Calculated properties

Formula, Symmetry, Case, measured, Theory, Result
ZnP2O6 (zinc metaphosphate), "Aea2, no. 41", -, -, DFT-r2SCAN, electronic permittivity by r2SCAN 2.02
Na3NbO4, P21, -, -, DFT-r2SCAN, energy of formation -2.36 eV per atom
LiCuNbBr7, "C2/m, no. 12", -, -, DFT-HSE06, calculated band gap 1.14 eV
RbNiO2, "Pmmn, no. 59", -, -, DFT-HSE06, calculated band gap 2.30 eV
Li2Si2Se5, "P21, no. 4", -, -, r2SCAN+rVV10, net moment 0.00 μB per atom
Fe3Co5, "P-4m2, no. 115", -, -, r2SCAN+rVV10, calculated band gap 0.00 eV
PuCoGa5, P4/mmm, -, -, DFT-r2SCAN, net moment 0.00 μB per atom
KErSe2, "R-3m, no. 166", -, -, DFT-PBE, volume 29.0 Å³ per atom
MnVF4, "Cmmm, no. 65", -, -, r2SCAN+rVV10, density 4.01 g/cm³; energy above competing phases 4 meV/atom; cohesive energy 4.97 eV/atom
Ba3BiO3Br3, Pnma, -, -, r2SCAN+rVV10, energy of formation -2.49 eV per atom
YHf2SbO8, P1, -, -, r2SCAN with spin-orbit coupling, spin splitting at the valence edge in r2SCAN 6 meV; Rashba coefficient of the valence edge in r2SCAN 0.04 eV Å; spin splitting at the conduction edge in r2SCAN 1 meV; Rashba coefficient of the conduction edge in r2SCAN 0.06 eV Å; share of the conduction edge's spins on one axis in r2SCAN 73 %
CsAuCl2, P63/mmc, -, -, HSEsol, volume 47.6 Å³ per atom
RbBaBiSnTe4Se, "Cmc21, no. 36", -, -, r2SCAN+rVV10, volume 36.8 Å³ per atom
BaPt2Cd2, I4/mmm, -, -, DFT-PBE, energy of formation -0.57 eV per atom
Ca2TaN3, "Cc, no. 9", -, -, DFT-PBE, energy of formation -1.24 eV per atom
MnFeNi4Ga2, "R-3m, no. 166", -, -, DFT-r2SCAN, largest atomic moment 3.69 μB; magnetisation 1.06 T; size of the spin polarisation at Fermi level 47 %; lead of parallel spins over the best other order 49 meV per magnetic atom
LaNiIr4, "Ima2, no. 46", -, -, DFT-r2SCAN, bulk modulus 223 GPa
MnO(OH) (manganese oxyhydroxide), "Pmn21, no. 31", -, -, r2SCAN+U, largest atomic moment 3.32 μB; magnetisation 0.00 T; lead of parallel spins over the best other order -32.5 meV per magnetic atom
UMoB4, "Cmmm, no. 65", -, -, DFT-r2SCAN, density 9.88 g/cm³; states at Fermi level 0.39 per eV per atom
BaMg2Sb2, "I4/mmm, no. 139", compare: structure, BaMg2Sb2 (P-3m1): volume = 31.92 Å³/atom (diffraction), DFT-PBEsol, volume in PBEsol 29.78 Å³ per atom; formation energy in PBEsol -0.760 eV per atom
K2PtAs2, "Pnma, no. 62", -, -, DFT-r2SCAN, density 4.41 g/cm³; cohesive energy 3.24 eV/atom
full-Heusler Ru2VGe, -, -, -, DFT-PBE, volume 13.7 Å³ per atom
FeNbO4, P21212, transition: Néel, -, "r2SCAN+rVV10 fit to orders, mean field", mean-field Néel temperature by the fit to orders 775 K
NaMn2AsTe, "I41md, no. 109", transition: Néel, -, r2SCAN+rVV10 fit to orders, Curie-Weiss temperature by the fit to orders -2197 K; magnon bandwidth by the fit to orders 188 meV; magnon speed by the fit to orders 48.2 km/s